With BEEF-vdW, we obtain for tantalum metal [#229] (+1% uniaxial strain along [001]) an in-plane ρλ product of 4.309 10⁻¹⁶ Ω m², a ρλ product along [001] of 4.461 10⁻¹⁶ Ω m², a strain energy Es of 0.578 meV/atom and a tension-positive uniaxial stress of 1.166 GPa. Calculations on AlCs2Br5 [#123] with PBEsol+D3(BJ) yield a me* of 0.46 m0. Calculations on CaHgAs [P-1] with HSE06 yield a mean atomic volume of 26 Å^3/atom. With PBEsol, we obtain for Ti3PbBaO8 [#8] (remark: doubtful: the cell and its end members may not have kept one structure) an E_mix (ref. Pb2Ti3O8 and Ba2Ti3O8, both C2/m) of -9.842 meV/atom. Calculations on AlRbSbH [#160] with B1WC yield a calculated min. direct gap of 2.627 eV. With PBEsol, we obtain for Pd4NbTa [#47] a lowest zone-centre optic mode frequency (negative when imaginary) of 81.76 cm⁻¹, a total EPC strength λ of 0.379 and an electronic mean free path at T = 300 K of 7.896 nm. Calculations on Mg4SrBa [#44] with r2SCAN yield a crystallographic density Dx of 2.574 g/cm³, an avg. NN distance rNN of 3.286 Å, an a-axis length of 5.481 Å, a lattice parameter b of 8.720 Å, a c-axis lattice parameter of 8.699 Å and a mean Mg-site bond distance (CN = 4) of 3.121 Å. With r²SCAN+D3(BJ), we obtain for HfTeSe2S2 [#2] a mean atomic volume of 25 Å^3/atom. With PBEsol, we obtain for MoCo2VTa2 [#12] (remark: without LO-TO splitting) a maximum zone-center phonon frequency (no LO-TO splitting) of 347 cm⁻¹. With TM, we obtain for B3 zinc(II) oxide a mean atomic volume of 12 Å^3/atom. In the lab, ZnO (P63mc) shows a volume of 11.90 Å³/atom (293 K, diffraction). Calculations on K3ClBr2 [#164] (at 0.5 GPa) with r²SCAN+D4 yield a mean atomic volume of 33 Å^3/atom. Calculations on BaCaBiSbO6 [R3] with PBEsol+D3(BJ) yield a me* of 0.49 m0. Calculations on IrTi3Zr2 [#166] with r2SCAN yield an electronic density of states near the Fermi level (within about 0.2 eV) of 1.101 states/eV per atom. Calculations on GeIBr2 [#12] (at 8 GPa) with rVV10 (remark: without LO-TO splitting) yield a maximum zone-center phonon frequency (no LO-TO splitting) of 312 cm⁻¹. With PET-OMat-S (machine-learned potential), we obtain for Be2K2PAs [#187] a lowest zone-centre optic mode frequency (negative when imaginary) of 68.49 cm⁻¹. Calculations on GaHg2CuS4 [#121] with PBEsol (remark: without LO-TO splitting) yield a maximum zone-center phonon frequency (no LO-TO splitting) of 315 cm⁻¹. With r2SCAN, we obtain for Ta5Mo [Cmmm] a crystallographic density Dx of 15.73 g/cm³, an avg. NN distance rNN of 2.800 Å, an a-axis length of 4.637 Å, a lattice parameter b of 13.97 Å, a c-axis lattice parameter of 3.261 Å and a mean Mo-site bond distance (CN = 8) of 2.798 Å. Calculations on Ta2TiSiC4 [#156] with BEEF-vdW yield an electronic density of states near the Fermi level (within about 0.2 eV) of 0.293 states/eV per atom. With r2SCAN, we obtain for BiSbGeO5 [Cm] a crystallographic density Dx of 6.891 g/cm³, an avg. NN distance rNN of 1.903 Å, an a-axis length of 5.398 Å, a lattice parameter b of 15.90 Å, a c-axis lattice parameter of 5.429 Å and a cell angle beta (conventional cell) of 91.40 degrees. Calculations on AlZnIr2 [#123] with PBEsol yield an intrinsic resistivity at 300 K of 3 μΩ-cm. Calculations on rocksaline MoMgN2 (-0.8% uniaxial strain along [11-20]) with DD-r²SCANH yield a calculated min. direct gap of 2.226 eV. Calculations on NiVSi [#74] (on the lattice of NbNiSi) with r2SCAN yield a total EPC strength λ of 0.528 and an electronic mean free path at T = 300 K of 2.396 nm. With PBEsol, we obtain for Hg2Cd2MgTe5 [#44] (remark: without LO-TO splitting) a maximum zone-center phonon frequency (no LO-TO splitting) of 262 cm⁻¹. Calculations on Zn2HgBe3Te6 [#156] with AK13 (remark: doubtful) yield a me* of 0.63 m0. Calculations on Na2RbH3 [#71] with LMBJ yield a calculated E_gap of 6.0 eV. Calculations on MoSrF6 [#148] with PBEsol yield a transverse elastic wave velocity in the polycrystal of 2.429 km s⁻¹ and an elastic Debye temperature θD of 295.7 K. With r²SCAN+rVV10+SOC, we obtain for PbNa2GeS4 [#121] a harmonic mean of the directional hole effective masses of 0.958 m0. With r2SCAN, we obtain for HgCd3Sb4AsP3 [#8] a mean atomic volume of 24 Å^3/atom. With LDA, we obtain for Cu4AgNb [#216] a mean atomic volume of 13 Å^3/atom. With PBEsol, we obtain for SnIn2 [#12] a mean atomic volume of 26 Å^3/atom. With r²SCAN+D3(BJ), we obtain for CuAl4GaO8 [R3m] a mean atomic volume of 9 Å^3/atom. Calculations on Al2Ta3Ti3C4 [#156] with GAM yield a heat of formation of -0.3 eV atom⁻¹.